In the lab, SnTiO3 (R-3) shows a band gap of 1.82 eV (powder, diffuse reflectance). When ilmenite SnTiO3 is calculated with HSE06+D3, the theoretical minimum direct band gap is 2.21 eV, the theoretical fundamental gap including spin–orbit effects is 1.71 eV, the volumetric mass density is 4.88 g/cm^3 and the decomposition energy ΔEd (compound minus competing phases) is 44 meV per atom. We ran HSE06+MBD-FI (on r2SCAN+rVV10's structures) on VS2 (space group R-3m) (scheme: MBD-FI, parts: layers) and found that its HSE06 exfoliation energy per unit area with many-body dispersion (MBD-FI) is 11.0 meV/Å². We ran a search for hops corrected in HSE06 (with a learned potential, which alone relaxed some or all structures) on Mn3Cd2O8 (space group C2/m) (remark: here with no correction for the supercell's size) and found that its Em (Cu_i, lowest-barrier path, HSE06) is 0.34 eV. We ran r²SCAN on Ti2Au2AgLiO6 (space group Ama2) and found that its magnetic moment per atom is 0.00 Bohr magnetons per atom. We ran r²SCAN on the (103) face of ordered Ta1.5Nb0.5Si (space group Fmm2) and found that its E_surf is 2.73 J/m^2. When Zn2LaBaSi2 (space group P-3m1) is calculated with r²SCAN, the E_f is -0.60 eV atom⁻¹. We ran r²SCAN on Sn3CrGe3Te7 (space group R3) and found that its E_f is -0.13 eV atom⁻¹. We ran a hydrogen-like model (on r2SCAN's band mass) on the hydrogen interstitial (H_i) in InCdPS (space group R3m) (remark: a hydrogen-like estimate) and found that its position of the defect's donor level below E_CBM is 0.01 eV and its deepest defect transition level, from the nearer of the VBM and CBM is 0.01 eV. We ran r²SCAN on Ru9Li (space group P-3m1) and found that its E_f is 0.02 eV atom⁻¹. We ran HSE06 on GaCd2LiO4 (space group Pc) and found that its theoretical minimum direct band gap is 2.71 eV and its theoretical fundamental gap including spin–orbit effects is 2.70 eV. When K12(AsO5)(AsO4)3 (space group P1) is calculated with an optimally tuned hybrid (PBE-based), the tuned short-range exact-exchange admixture is 36.3 % and the spread of the Wannier function used for tuning is 1.47 Å². We ran r2SCAN+rVV10 on AlIn2As3 (space group Cc) and found that its E_f is -0.44 eV atom⁻¹.